PBE+D4 run on Cd4SSe3 (P-43m) finished: average volume per atom = 28.1 Å³ per atom
DFT-PBEsol run on AsPTa2 (Imm2) finished: average volume per atom = 16.3 Å³ per atom
DFT-PBE run on BiCa2InSr2 (Pmm2) finished: average volume per atom = 37.8 Å³ per atom
DFT-PBE run on V6SnSi (Pm-3) finished: average volume per atom = 14.1 Å³ per atom
DFT-PBEsol run on monoclinic zirconium oxide (P2_1/c) finished: average volume per atom = 11.6 Å³ per atom [expt.: volume = 11.88 Å³/atom (diffraction)]
MACE-MPA-0 (machine-learned potential) run on Mg2N4SiSn (I-4) finished: average volume per atom = 12.6 Å³ per atom
DFT-PBEsol run on KS2Sb (C2/c) finished: average volume per atom = 28.7 Å³ per atom
PBEsol+D3 run on aluminium arsenide (Cmc2_1) finished: average volume per atom = 22.9 Å³ per atom [expt.: AlAs (F-43m): volume = 22.67 Å³/atom (diffraction)]
PET-OMat-S (machine-learned potential) run on CN2Zr3 (P2_1/m) finished: average volume per atom = 12.5 Å³ per atom
DFT-PBE run on GaO3Sc (R3c) finished: average volume per atom = 11.1 Å³ per atom
DFT-PBEsol run on CdSe2Zn (R3m) finished: average volume per atom = 25.2 Å³ per atom
PET-OMat-S (machine-learned potential) run on AsIn3NP (P3m1) finished: average volume per atom = 23.8 Å³ per atom